monoclinic MgPbCdO₂ICl [Cm, No. 8] / MACE-MPA-0 (machine-learned potential) / volume 24 Å3/atom
monoclinic BaCaCu₂AsP [C2/m, No. 12] / HSE (remark: doubtful) / calculated VBM–CBM gap 0.2 eV
trigonal PbVAsO₆ [P312, No. 149] / PET-OMat-S (machine-learned potential) / min. optical phonon freq. at Γ (imag. as negative) 18.89 cm⁻¹
monoclinic Rb₃AlGa₂O₆ [C2/m, No. 12] / HSE / formation energy -1.8 eV/atom
orthorhombic W₃SnSe₄Te₄ [Pmm2, No. 25] / r²SCAN+rVV10 / ρ_calc 8.216 g/cm3 / average distance from each atom to its closest neighbor 2.624 angstrom / length of lattice vector a 3.498 angstrom / lattice parameter b 13.63 angstrom / c 6.346 angstrom / average distance from the Sn site to its 6 nearest neighbors 2.777 angstrom
LiVOsPb [F-43m] / HSE / electron band mass 0.70 m₀
rhombohedral vanadium(III) sulfide [R-3c, No. 167], P = 4 GPa / r²SCAN (remark: without LO-TO splitting) / maximum zone-center phonon frequency (no LO-TO splitting) 450 cm⁻¹
trigonal ZrWSe₂Te₂ [P3m1, No. 156] / rVV10 / formation energy -0.5 eV/atom
BaZnTe2O7 [Ama2], at 7.5 GPa / r²SCAN / longest center-to-vertex distance in the Ba coordination polyhedron 2.928 angstrom / relative change in volume ΔV/V0 -7.745 %
rhombohedral titanium(III) sulfide [R-3m, No. 166] / r²SCAN+rVV10 / volume 18 Å3/atom
GaAl3AsBi3 [P3m1] / r²SCAN+SOC / density of states N(E) averaged over approximately EF ± 0.2 eV 0.058 states/eV per atom
monoclinic Ba₄Pt [P2/m, No. 10] / PET-OMat-S (machine-learned potential) / B0 10 GPa
In4AsBi3 [P-43m], on the lattice of Ga4AsBi3 / r²SCAN (remark: without LO-TO splitting) / maximum zone-center phonon frequency (no LO-TO splitting) 249 cm⁻¹
Rb2TiF6 [Fm-3m] / r²SCAN (remark: doubtful: two programs disagree under PBEsol) / imaginary refractive index (193 nm) 1.637
tetragonal Rb₂CdF₂I₂ [I4/mmm, No. 139] / r²SCAN / ε(0) 8
Ba2N2Br [C2/c], -2.4% uniaxial strain along [100] / GGA-PBEsol / volume 24 Å3/atom
orthorhombic HgBe₄Se₄Te [Imm2, No. 44] / PET-OMAD-S (machine-learned potential) (remark: without LO-TO splitting) / maximum zone-center phonon frequency (no LO-TO splitting) 555 cm⁻¹
CoNi3Si8 [Pm-3m], -0.75% uniaxial strain along [110] / HISS / density of states N(E) averaged over approximately EF ± 0.4 eV 0.094 states/eV per atom
rhombohedral Ba₂AgGa [R3m, No. 160] / r²SCAN+rVV10 (remark: doubtful) / average Fermi velocity 2.874 10⁵ m/s
NaIn2SbTe2 [I-4m2] / CAM-B3LYP / volume 37 Å3/atom
trigonal Ba₅Ta₄O₁₅ [P-3m1, No. 164] / r²SCAN / ε(0) 39; vs experiment: static permittivity 28 (powder, microwave resonator)
tetragonal WRuNi₂ [I4/mmm, No. 139] / HSE / density of states N(E) averaged over approximately EF ± 0.2 eV 0.709 states/eV per atom / average Fermi velocity 3.576 10⁵ m/s
rhombohedral BaCa₂Ta₂O₈ [R3m, No. 160] / HSE (remark: doubtful: it includes the strain energy of another functional's geometry) / mixing energy relative to Ba₃Ta₂O₈ and Ca₃Ta₂O₈ in the R-3m structure 59.39 meV/atom
WMoNiAl [F-43m], on the lattice of TaMoNiAl / HSE / density of states N(E) averaged over approximately EF ± 0.2 eV 0.191 states/eV per atom / spin polarization near EF 99.97 % / maximum local spin moment 1.012 μ_B
Nb2WMo [Pmmm] / r²SCAN (remark: without LO-TO splitting) / maximum zone-center phonon frequency (no LO-TO splitting) 276 cm⁻¹
orthorhombic copper metasilicate [Pmma, No. 51], [010] axis strained uniaxially by -3% / rVV10 (remark: not the ground state) / maximum local spin moment 0.662 μ_B / strain-induced change in total energy 10.99 meV/atom / applied uniaxial stress (σ > 0 for tension) -9.973 GPa
Ag2Al2Se3Te [C2] / PET-OMAD-S (machine-learned potential) / B0 55 GPa
hexagonal Cd₂CoSn [P6₃/mmc, No. 194] / HSE / density of states N(E) averaged over approximately EF ± 0.2 eV 0.245 states/eV per atom
monoclinic K₄AuI₂Cl [P2/m, No. 10] / MACE-MPA-0+D3(BJ) (machine-learned potential) / volume 38 Å3/atom
InAl3N2P2 [P3m1] / HISS / B0 125 GPa
rhombohedral ScKSe₂ [R3m, No. 160] / GGA-PBEsol / ε(0) 14
tetragonal LaNi₂As₂ [I4/mmm, No. 139], +1.5% (001) biaxial strain / LDA / density of states N(E) averaged over approximately EF ± 0.2 eV 0.389 states/eV per atom / strain-induced change in total energy 3.874 meV/atom / average in-plane normal stress (+ tensile, − compressive) 2.694 GPa